{"formula": "Sr2CaF6", "sg": "Immm", "xc": "r2SCAN+rVV10", "density [g cm⁻³]": 4.04, "formation energy with respect to competing phases [meV atom⁻¹]": 11, "atomisation energy per atom [eV atom⁻¹]": 5.54}
{"formula": "Bi3InS6", "sg": "R3m", "xc": "r2SCAN+rVV10", "lowest antisite pair formation energy [eV]": 0.06}
{"formula": "HgCd2Te2Se", "sg": "Cmc2_1", "xc": "r2SCAN+rVV10", "calculated band-gap energy [eV]": 0.57}
{"formula": "Y2Te2S", "sg": "Fddd", "xc": "hybrid DFT (HSE06)", "calculated lowest direct bandgap [eV]": 1.49, "calculated E_gap with SO coupling [eV]": 1.10}
{"formula": "(001) Hf3S2 surface", "sg": "I4/mmm", "xc": "r2SCAN+D4", "surface energy per unit area [J/m2]": 0.27}
{"formula": "Lu2MnCo2", "sg": "Immm", "case": "(001) surface", "xc": "DFT (r2SCAN)", "vacuum work function [eV]": 2.79}
{"formula": "HfCu2Al5", "sg": "I4/mmm", "xc": "DFT (r2SCAN)", "density [g cm⁻³]": 6.17, "formation energy with respect to competing phases [meV atom⁻¹]": 24, "atomisation energy per atom [eV atom⁻¹]": 4.35, "density of states at the Fermi energy [per eV per atom]": 0.25}
{"formula": "Pd5Te", "sg": "C2/m", "case": "face: (0 0 1)", "xc": "DFT (r2SCAN)", "surface energy γ of the (001) face with its energetically favored termination [J/m2]": 0.59, "work function of the most stable (001) termination [eV]": 4.57}
{"formula": "Lu3AlO6", "sg": "R-3", "case": "interstitial sodium atom", "xc": "the study of a defect (r2SCAN, against HSE06's band edges, with one trapped carrier's self-interaction removed)", "defect formation energy at mid-gap under the most favorable growth conditions [eV]": 1.13, "E_f(Na_i) at E_F = E_VBM + E_g/2 with μ_Na at its elemental value [eV]": 1.07}
{"formula": "CdAsP", "sg": "Pna2_1", "xc": "the study of doping limits (r2SCAN, against HSE06's band edges)", "p-type pinning level E_pin − E_VBM [eV]": -0.31, "depth of the n-type pinning level below the bottom of the conduction band [eV]": 0.03, "lesser of the p-type doping limit above E_V and the n-type doping limit below E_C [eV]": -0.31}
{"formula": "(001) FeRh6B3 surface", "sg": "Cm", "xc": "DFT (r2SCAN)", "surface energy per unit area [J/m2]": 2.18}
{"formula": "strontium orthoplumbate", "sg": "Pbam", "experiment": "optical gap = 1.75 eV (roughly, at room temperature, by diffuse reflectance, on a powder)", "xc": "hybrid DFT (HSE06)", "calculated band-gap energy [eV]": 2.63}
{"formula": "Pb2WO5", "sg": "C2/m", "case": "(110) surface", "xc": "DFT (r2SCAN)", "surface energy per unit area [J/m2]": 0.31}
{"formula": "antimony telluroiodide", "sg": "P3m1", "experiment": "SbTeI (Pnma): density = 5.96 g/cm³ (298 K, X-ray)", "xc": "r2SCAN+D4", "density [g cm⁻³]": 5.64}
{"formula": "GaZr6N3", "sg": "P21/m", "xc": "DFT (r2SCAN)", "E_f [eV atom⁻¹]": -1.30}
{"formula": "ilmenite-type TiSnO3", "xc": "r2SCAN+rVV10", "density [g cm⁻³]": 4.69, "formation energy with respect to competing phases [meV atom⁻¹]": 27, "atomisation energy per atom [eV atom⁻¹]": 5.97}
{"formula": "YRh4Ge6", "sg": "I-42m", "xc": "DFT (r2SCAN)", "E_f [eV atom⁻¹]": -0.60}
{"formula": "ErBi2O4I", "sg": "P4/mmm", "xc": "DFT (r2SCAN)", "E_f [eV atom⁻¹]": -2.12}
{"formula": "AgZn2InTe4", "sg": "Pm", "xc": "r2SCAN+rVV10", "E_f [eV atom⁻¹]": -0.41}
{"formula": "Th8MgC5", "sg": "C2/m", "xc": "DFT (r2SCAN)", "E_f [eV atom⁻¹]": -0.32}
{"formula": "PbFeV5O11", "sg": "Cmc21", "xc": "r2SCAN+U", "calculated band-gap energy [eV]": 0.37}
{"formula": "(211) YMnAl surface", "sg": "Imma", "xc": "DFT (r2SCAN)", "vacuum work function [eV]": 3.68}
{"formula": "InTaSe2", "sg": "P-6m2", "xc": "DFT (r2SCAN)", "G [GPa]": 24, "tensile modulus [GPa]": 61}
{"formula": "(0001) Y2Zr2N3 surface", "sg": "R-3m", "case": "slab: large", "xc": "RPBE", "hydrogen adsorption energy calculated with the RPBE functional [eV]": -1.01, "OH adsorption energy (RPBE) [eV]": -2.491, "difference in adsorption energy (H minus OH) calculated with the RPBE functional [eV]": 1.48}
{"formula": "Tb3Zn2", "sg": "I4/mmm", "xc": "r2SCAN+rVV10", "incompressibility [GPa]": 57}
{"formula": "Zr8ON2", "sg": "C2/m", "xc": "DFT (r2SCAN)", "calculated band-gap energy [eV]": 0.00}
{"formula": "PrPd2Si2", "sg": "I4/mmm", "case": "(103) surface", "xc": "DFT (r2SCAN)", "vacuum work function [eV]": 3.88}
{"formula": "Zr2PdSb3", "sg": "P-4m2", "xc": "DFT (r2SCAN)", "E_f [eV atom⁻¹]": -0.67}
{"formula": "Lu6In5BO18", "sg": "Cm", "xc": "an optimally tuned hybrid (PBE-based)", "optimally tuned α_SR [%]": 28.3, "spread of the Wannier function used for tuning [Å²]": 1.17}
{"formula": "C2Te2F6", "sg": "P2_1/c", "xc": "hybrid DFT (HSE06)", "calculated lowest direct bandgap [eV]": 3.45, "calculated E_gap with SO coupling [eV]": 3.41}
{"formula": "tungsten aluminum boride MAB phase", "xc": "DFT (r2SCAN)", "atomic volume [Å3/atom]": 11.6}
{"formula": "K4HfS4", "sg": "P4_2/nmc", "xc": "hybrid DFT (HSE06)", "calculated band-gap energy [eV]": 4.27}